DFT results

ordered HfGa₀.₅Al₀.₅ [Fm3̄m] was studied in WC, where its density of states within about 0.2 eV of the Fermi level equals 1.067 states/eV per atom and its mean Fermi velocity equals 4.350 10⁵ m/s.
TaNbSi [Fmmm] was studied in WC, where its density of states within about 0.2 eV of the Fermi level equals 0.638 states/eV per atom.
Within DFT-PBEsol, ordered Rb₀.₅Cs₀.₅TlBr₀.₅Cl₁.₅ [Pm] is found to have a lowest optical phonon at the zone centre (negative if imaginary) of 21.85 cm⁻¹, a mean electronic relative permittivity of 3.320 and a long-wavelength refractive index (mean over directions) of 1.822.
La₂Zn₂PSbO₂ [P4mm] (uniaxially strained by -1.5% along [100]) was studied in r2SCAN+SOC, where its energy relative to the unstrained cell equals 2.060 meV/atom and its uniaxial stress, positive in tension equals -2.241 GPa.
Hf₄RhZn [P4/mmm] was studied in optB86b-vdW, where its computed band gap equals 0.00 eV.
Within BEEF-vdW, Al₂TaC₃ [P3̄m1] (under biaxial strain of +2% in the (101̄0) plane) is found to have a lowest optical phonon at the zone centre (negative if imaginary) of -48.11 cm⁻¹.
Within optB88-vdW, Ta2TiWC3 [R3m] is found to have a density of states within about 0.2 eV of the Fermi level of 0.501 states/eV per atom.
Within Stillinger-Weber (force field), Cd2Hg2STe3 [R3m] is found to have a volume of 31.4 Å³ per atom.
Within DFT-r2SCAN, IrRhPt₁₀ [I4/mmm] is found to have a lowest optical phonon at the zone centre (negative if imaginary) of 48.09 cm⁻¹.
Within PBEsol+SOC, RbY2CsS4 [P-6m2] is found to have a mean electron effective mass of 0.52 electron masses.
Zn₂Al₂Se₃Te₂ [P3̄m1] was studied in r2SCAN+D3(BJ), where its computed smallest direct gap equals 1.090 eV.
Within r2SCAN+D3(BJ), ZnN₆ [P2₁/c] is found to have a volume of 13.5 Å³ per atom.
Within DFT (LDA), LaNiGe₂Sn [I4mm] is found to have a density of states within about 0.2 eV of the Fermi level of 0.270 states/eV per atom.
Mg6InAl [Amm2] was studied in PET-OMAD-S (machine-learned potential), where its volume equals 21.4 Å³ per atom.
Within HISS, Ti₃Si [Pm3̄n] is found to have a computed band gap of 0.00 eV.
Hg₂SnPbP₄ [I4̄] was studied in N12, where its lowest optical phonon at the zone centre (negative if imaginary) equals 38.93 cm⁻¹.
Within DFT-PBEsol, KIn₂TaSe₄ [I4̄2m] is found to have a bulk modulus of 21 GPa.
As measured, TiO2 (Pbcn) has a band gap of 3.18 eV (powder, nanostructure, valence-loss EELS and UV-VIS diffuse reflectance). alpha-PbO2-type TiO₂ (under biaxial strain of -1.5% in the (001) plane) was studied in DD-r2SCANH, where its computed band gap equals 4.31 eV.
ZrPd₃B [Pm3̄m] was studied in DFT-r2SCAN, where its density of states within about 0.2 eV of the Fermi level equals 0.887 states/eV per atom.
Within DFT-PBEsol, LaAg₂InO₄ [P3̄m1] is found to have a formation energy of -1.54 eV per atom.
Within DFT-r2SCAN, TiMo₃B₄ [Pmm2] is found to have a density of 7.658 g/cm³, a mean distance to the nearest neighbour of 2.082 Å, a lattice constant a of 3.077 Å, a lattice constant b of 3.168 Å, a lattice constant c of 8.430 Å and a mean distance from the Mo site to its 7 nearest neighbours of 2.356 Å.
Within DFT-r2SCAN, Cu₂Al₇ [P3̄1m] (same cell size and shape as Ag₂Al₇) (remark: doubtful) is found to have a density of states within about 0.2 eV of the Fermi level of 0.340 states/eV per atom.
HfZrTiO6 [P3m1] was studied in r2SCAN+rVV10, where its hole mass (harmonic mean over directions) equals 3.535 m_e.
Within HSEsol, Ba₂LuPdO₆ [Fm3̄m] is found to have a computed band gap of 0.00 eV.
RhCu₂In [P4/mmm] (uniaxially strained by +2.4% along [001]) was studied in DFT (LDA), where its volume equals 13.7 Å³ per atom.
ordered Cd₀.₄Zn₀.₆S₀.₄Se₀.₆ [Imm2] (under biaxial strain of +0.5% in the (001) plane) was studied in DFT-PBEsol (remark: without LO-TO splitting), where its highest zone-center phonon frequency equals 294 cm⁻¹.
Within DFT-PBEsol, GaN₄ [P1̄] (remark: doubtful: two programs disagree under PBEsol) is found to have a volume of 13.1 Å³ per atom.
ordered Cs₀.₂₅Rb₀.₂₅Li₀.₅Cl [Amm2] was studied in DFT-HSE06, where its highest zone-centre vibration of the computed cell equals 358.3 cm⁻¹.
Within MACE-MPA-0 (machine-learned potential), Y3Si2N3O4 [I-4m2] is found to have a lowest optical phonon at the zone centre (negative if imaginary) of 104.1 cm⁻¹.
Within SevenNet-l3i5 (machine-learned potential), TaNb2Rh3 [P4/mmm] (remark: without LO-TO splitting) is found to have a highest zone-center phonon frequency of 173 cm⁻¹.
Within AM05, RbTlPb2Cl6 [R3] is found to have a volume of 34.2 Å³ per atom.
In experiments on unstrained HfSe2 (1T, P-3m1), the smallest direct gap is 2.02 eV (reflectivity). Within HSE06+D3, 1T-HfSe₂ [P3̄m1] (+1.5% shear, axes [11̄00] and [0001]) is found to have a computed smallest direct gap of 2.224 eV, an energy relative to the unstrained cell of 0.112 meV/atom and a shear stress of 0.090 GPa.